- Ta2Si3C5 (P3m1): GGA-PBE lattice parameter a 3.197 Å, c 13.55 Å
- Cd5SeTe4 (R3m), Sb substituting for Te (site 1 of 4), 25% Sb: GGA-PBEsol lattice parameter a 4.473 Å, c 56.88 Å, mean dopant-site bond length (CN = 4) 2.814 Å, relative change in mean atomic volume -0.749 %
- YSc₂Al₃N₆ (C2/m, #12): GGA-PBEsol lattice parameter a 5.283 Å, b-axis lattice constant 9.429 Å, c 5.261 Å
- In₂SbBi (P2₁/m, #11): GGA-PBEsol lattice parameter a 4.866 Å, b-axis lattice constant 4.831 Å, c 9.679 Å, density 8.180 g cm⁻³, mean NN distance 3.038 Å, conventional unit cell angle β 90.00 deg
- In2AsP (P3m1): r²SCAN lattice parameter a 4.238 Å, c 6.966 Å, density 5.143 g cm⁻³, mean NN distance 2.583 Å, shortest interatomic distance 2.566 Å
- NbWTi₂O₈ (Pm, #6): GGA-PBEsol lattice parameter a 4.757 Å, b-axis lattice constant 2.891 Å, c 9.501 Å, conventional unit cell angle β 90.26 deg
- TaWMo (Fmm2, #42): GGA-PBE lattice parameter a 3.208 Å, b-axis lattice constant 4.584 Å, c 13.53 Å, density 15.38 g cm⁻³, mean NN distance 2.738 Å, shortest interatomic distance 2.713 Å
- AuGa (Pnma, #62): r²SCAN lattice parameter a 6.069 Å, b-axis lattice constant 3.682 Å, c 6.350 Å, density 12.48 g cm⁻³, mean NN distance 2.601 Å, shortest interatomic distance 2.601 Å [measured: a = 6.267, b = 3.421, c = 6.397 Å (diffraction, on the paper's own axes)]
- WTaS₃Se (P3m1, #156), point defect P_{Se}, 1 out of 4: PBE+D3(BJ) lattice parameter a 3.261 Å, c 12.07 Å, mean dopant-site bond length (CN = 3) 2.425 Å, relative change in mean atomic volume -0.782 %
- AlB₆N₇ (R3, #146), point defect C_{N} (site 2 of 3), 1 out of 28: rVV10 lattice parameter a 6.809 Å, c 10.04 Å, mean dopant-site bond length (CN = 2) 1.494 Å, relative change in mean atomic volume 1.034 %
- CdZn₃S₃Se (R3m, #160): GGA-PBEsol lattice parameter a 7.854 Å, c 9.574 Å
- Co (Fm-3m): GGA-PBEsol lattice parameter a 3.465 Å, density 9.409 g cm⁻³, mean NN distance 2.450 Å, shortest interatomic distance 2.450 Å [measured: a = 3.544 Å (γ (β), face-centered cubic), density = 8.8 g/cm³ (fcc, 298 K)]